{"compound": "NbSiC2", "space_group": "P6_3mc", "method": "rev-vdW-DF2", "atomic volume [Å3/atom]": 12}
{"compound": "ZrAgSiAs", "space_group": "P4/nmm", "method": "PBEsol", "theoretical electronic band gap [eV]": 0.0}
{"compound": "calcite-type nickel carbonate", "method": "PBEsol", "remark": "doubtful", "conduction-band effective mass [mₑ]": 5.31}
{"compound": "V2ScN2Br", "space_group": "P-6m2", "system": "+3% uniaxial strain along [1-100]", "method": "PW91", "atomic volume [Å3/atom]": 13}
{"compound": "ordered Hf0.25Zr0.75O2", "space_group": "C2/c", "method": "MACE-MPA-0+D3(BJ) (machine-learned potential)", "atomic volume [Å3/atom]": 11}
{"compound": "monoclinic lithium zirconate", "method": "LDA", "conduction-band effective mass [mₑ]": 0.68}
{"compound": "α-Sn", "space_group": "Fd-3m", "method": "LDA", "bulk modulus K [GPa]": 46, "measured": "bulk modulus 42.5 GPa (semiconducting form)"}
{"compound": "Co3NiCu", "space_group": "R3m", "system": "-1.6% uniaxial strain along [0001]", "method": "PBEsol", "magnetization M [μ_B/atom]": 1.1}
{"compound": "niobium phosphide", "space_group": "I4_1md", "method": "PBE", "atomic volume [Å3/atom]": 16}
{"compound": "ordered Sn0.75Ge0.25O2", "space_group": "C2/m", "system": "+4.5% biaxial strain in the (010) plane, other dimensions held", "method": "PET-OMat-S (machine-learned potential)", "strain energy [meV atom⁻¹]": 43.79, "average of the two in-plane principal stresses (tension taken as positive) [GPa]": 11.26}
{"compound": "NiAs-type scandium monotelluride", "system": "+3% biaxial strain in the (0001) plane, other dimensions held", "method": "PBEsol", "remark": "without LO-TO splitting", "highest optical phonon frequency at Γ [cm-1]": 202}
{"compound": "ordered Sc0.5Ga0.5BN2", "space_group": "P-42m", "method": "PBEsol", "θD^el [K]": 690.4}
{"compound": "Ge3SeTe2", "space_group": "C2/m", "method": "SCAN", "ΔEf [eV per atom]": -0.1}
{"compound": "NiCo2Ag", "space_group": "P4mm", "method": "PET-OMat-S (machine-learned potential)", "lowest optical phonon frequency at Γ (imaginary shown as negative) [cm-1]": 100.0}
{"compound": "manganese thiogallate", "space_group": "I-4", "system": "spins ferromagnetic", "method": "AM05", "magnetization M [μ_B/atom]": 0.7}
{"compound": "PbZnO2", "space_group": "P4mm", "system": "+0.8% uniaxial strain along [110]", "method": "rev-vdW-DF2", "mean lateral strain ε_lat [%]": -0.367}
{"compound": "AlB2N3", "space_group": "C2/m", "system": "at 0.5 GPa", "method": "r2SCAN+rVV10", "length of lattice vector a [Å]": 13.42, "unit cell dimension b [Å]": 2.650, "lattice parameter c [Å]": 8.284, "volumetric mass density [g/cm^3]": 2.467, "average nearest-neighbour interatomic distance [Å]": 1.492, "shortest N nearest-neighbour distance [Å]": 1.418}
{"compound": "tetragonal tungsten disilicide", "system": "+2% uniaxial strain along [001]", "method": "PBEsol", "remark": "without LO-TO splitting", "highest optical phonon frequency at Γ [cm-1]": 418, "measured": "WSi2 (I4/mmm): highest zone-centre phonon 450 cm⁻¹ (film, Raman scattering)"}
{"compound": "SnNaP", "space_group": "P6_3mc", "method": "revPBE", "theoretical electronic band gap [eV]": 0.7, "measured": "band gap 0.95 eV (powder, diffuse reflectance)"}
{"compound": "zinc-blende Si0.5Ge0.5", "system": "+1.6% biaxial strain in the (110) plane", "method": "GW (G0W0 from PBE)", "theoretical electronic band gap [eV]": 0.9, "measured": "Si0.5Ge0.5 (alloy, amorphous): optical gap 1.45 eV (film, hydrogenated a-Si,Ge:H, about 50 at.% Ge, glow discharge, Tauc plot)"}
{"compound": "AgK5S3", "space_group": "P-62m", "system": "+3% biaxial strain in the (0001) plane", "method": "LDA", "strain energy [meV atom⁻¹]": 11.37, "average of the two in-plane principal stresses (tension taken as positive) [GPa]": 1.873}
{"compound": "ordered Ta0.5Nb0.5C", "space_group": "R-3m", "method": "AM05", "DOS near EF (about ±0.2 eV) [states/eV per atom]": 0.333, "average electron speed at the Fermi level [10⁵ m/s]": 7.493}
{"compound": "Co3Ti3GeSi2", "space_group": "P-62m", "system": "+0.8% biaxial strain in the (0001) plane", "method": "MACE-MPA-0 (machine-learned potential)", "strain energy [meV atom⁻¹]": 0.878, "average of the two in-plane principal stresses (tension taken as positive) [GPa]": 1.296}
{"compound": "aluminum monoselenide", "system": "two-dimensional (2D) nanosheet, -0.75% uniaxial strain along a shortest lattice vector", "method": "r2SCAN", "CBM depth below vacuum [eV]": 3.4}
{"compound": "ordered Hf0.25Zr0.5Ti0.25O2", "space_group": "Cm", "method": "SevenNet-0 (machine-learned potential)", "atomic volume [Å3/atom]": 14}
{"compound": "Sb2SeTe2", "space_group": "C2/m", "method": "PET-OMat-S+D3(BJ) (machine-learned potential)", "ΔEf [eV per atom]": -0.1}
{"compound": "Zn2SrAs2", "space_group": "P-3m1", "method": "LDA", "atomic volume [Å3/atom]": 21}
{"compound": "CuAl", "space_group": "R-3m", "system": "+0.5% biaxial strain in the (10-10) plane", "method": "PBE", "DOS near EF (about ±0.2 eV) [states/eV per atom]": 0.316, "strain energy [meV atom⁻¹]": 0.221, "average of the two in-plane principal stresses (tension taken as positive) [GPa]": 0.658}
{"compound": "ordered Ta0.5Nb0.5Mo0.5W0.5N2", "space_group": "Pmm2", "system": "+3% shear strain between [100] and [010]", "method": "r2SCAN", "average nearest-neighbour interatomic distance [Å]": 2.175, "shortest Nb nearest-neighbour distance [Å]": 2.198, "maximum distance from Nb to its first-shell neighbors [Å]": 2.254}
{"compound": "LiCdH2", "space_group": "P4/mmm", "method": "LAK", "theoretical electronic band gap [eV]": 0.0}
{"compound": "thallium iodide", "system": "two-dimensional (2D) nanosheet, +1.5% biaxial strain in its plane", "method": "r2SCAN", "strain energy [meV atom⁻¹]": 2.291, "mean normal membrane stress (tension positive) [N/m]": 0.394}
{"compound": "hexagonal Laves phase Fe2Hf", "method": "PBEsol", "DOS near EF (about ±0.4 eV) [states/eV per atom]": 0.971, "spin polarization P close to the Fermi level [%]": -8.34, "largest atomic spin magnetic moment [Bohr magnetons]": 1.625}